According to r²SCAN+rVV10, Ni5 Sc1 in P6/mmm, #191 (+2.25% shear, axes [1-100] and [11-20]) has a magnetization M of 0.31 μ_B/atom.

At the LAK level, Al2 Ir1 Mg4 Pt1 in P-6m2, #187 (6 GPa) shows an average volume per atom of 16.7 A^3/atom.

At the DFT-r2SCAN level, Mo1 P2 Sb2 W1 in Cm, #8 shows an electronic DOS in a window of about ±0.2 eV centered on the Fermi energy of 0.188 states/eV per atom.

At the MACE-MPA-0 (machine-learned potential) level, Al6 Cu1 Ir3 in P3m1, #156 (-2% isotropic strain within the (0001) plane) shows an energy difference ΔE with respect to the unstrained lattice of 12.37 meV per atom and a mean in-plane stress (negative in compression) of -6.406 GPa.

According to DFT-r2SCAN, As1 O4 Sc5 in Immm, #71 has an average volume per atom of 13.0 A^3/atom.

According to DFT-HSE06, S1 Se3 V2 in Pmn21, #31 ((001) plane strained biaxially by +3%, remaining dimensions unchanged) has a magnetization M of 0.38 μ_B/atom.

According to DFT-r2SCAN, Cu4 Ge2 Mn1 Ni1 S8 in Amm2, #38 has an electronic DOS in a window of about ±0.4 eV centered on the Fermi energy of 0.307 states/eV per atom, a spin polarization near E_F of 2.33 % and a maximum spin magnetic moment on a single atom of 4.105 Bohr magnetons.

At the MACE-MPA-0 (machine-learned potential) level, Al1 Cd1 Hf1 Pd1 in F-43m, #216 shows a Voigt–Reuss–Hill shear modulus of 21.13 GPa, an E_VRH of 59.93 GPa, a c11 of 128.0 GPa, a c12 of 118.3 GPa, a c44 of 49.56 GPa and a ν_H of 0.418.

According to AM05, Bi1 N1 Zr2 in P63/mmc, #194 (remark: doubtful: it includes the strain energy of another functional's geometry) has a ΔH_f of -1.15 eV atom⁻¹.

According to DFT-r2SCAN, Co4 Ga1 Mg3 in P4/mmm, #123 (remark: doubtful: it relaxed to a cell whose proportions differ from the given one's by over 8%) has a magnetization M of 0.35 μ_B/atom.

According to r²SCAN+SOC, bcc Sb has an electronic DOS in a window of about ±0.2 eV centered on the Fermi energy of 0.596 states/eV per atom and an avg. Fermi velocity v_F of 14.50 10⁵ m/s.

At the DFT-r2SCAN level, Pd10 S7 Se1 in P1, #1 (-1% [010] uniaxial strain) shows a longest center-to-vertex distance in the Pd coordination polyhedron of 2.685 angstrom and a mean ε_trans of 0.426 %.

At the HISS level, Cu1 O6 V2 in P-1, #2 (-2% [001] uniaxial strain) shows a maximum spin magnetic moment on a single atom of 0.798 Bohr magnetons. Measurements on unstrained Cu1 O6 V2 (triclinic, P-1) find an ordered moment of 0.72 μB (for Cu, 0 K, powder neutron diffraction with NMR extrapolation).

According to HISS+SOC, BaSrRu2Rh4In8 in P2/m has an electronic DOS in a window of about ±0.4 eV centered on the Fermi energy of 0.403 states/eV per atom.

According to DFT-PBEsol, PbGe14Si in P3m1 (at 1 GPa) has an electronic DOS in a window of about ±0.4 eV centered on the Fermi energy of 0.121 states/eV per atom.

According to PBEsol+DMFT, Mn4 N1 in Pm-3m, #221 (+0.8% [111] uniaxial strain) has a maximum dynamically screened moment of a d shell in the paramagnetic state of 3.054 Bohr magnetons and a largest instantaneous d-shell moment m_inst of 3.387 Bohr magnetons.